## Hf$_{2}$TaNi$_{2}$Si$_{3}$ [Cm], (001) in-plane biaxial strain of -0.8%
PBEsol results
average volume per atom: 14.3 A^3/atom

## MgZn2O3 [P3m1]
r2SCAN results
average volume per atom: 11.8 A^3/atom

## SbGaS$_{2}$Te [Imm2]
PBE results
average volume per atom: 32.3 A^3/atom

## ZrNbNi$_{2}$ [Pm], [010] axis strained uniaxially by -2.4%
r2SCAN results
average volume per atom: 15.4 A^3/atom

## B2 nickel monoaluminide, 2.5 GPa
SCAN results
average volume per atom: 11.4 A^3/atom
lab value: NiAl (Pm-3m) at ambient pressure: volume = 11.96 Å³/atom (diffraction)

## MgIn [Pm$\bar{3}$m]
AM05 results
average volume per atom: 23.2 A^3/atom
lab value: MgIn (P4/mmm): volume = 23.03 Å³/atom (diffraction)

## ZrPtSi4 [Amm2], at 3 GPa
PBEsol results
average volume per atom: 14.9 A^3/atom

## Hf$_{4}$Zr$_{2}$NbN$_{7}$ [C2/m], [001] axis strained uniaxially by +3%
MACE-MPA-0 (machine-learned potential) results
average volume per atom: 11.9 A^3/atom

## cupric oxide (CuO) [P4$_{2}$/mmc], (001) in-plane biaxial strain of -0.75%
PBE results
average volume per atom: 11.1 A^3/atom
lab value: unstrained CuO (C2/c): volume = 10.13 Å³/atom (diffraction)

## PdCr$_{2}$RuP$_{4}$ [P$\bar{3}$m1], (0001) in-plane biaxial strain of +2.4%
MACE-MPA-0 (machine-learned potential) results
average volume per atom: 13.5 A^3/atom

## Pb4As2O [I4/mmm]
MACE-MPA-0 (machine-learned potential) results
average volume per atom: 26.5 A^3/atom

## lithium scandium tetrafluoride (LiScF$_{4}$) [R$\bar{3}$m], 3 GPa
PET-MAD-S 1.6 (machine-learned potential) results
average volume per atom: 10.5 A^3/atom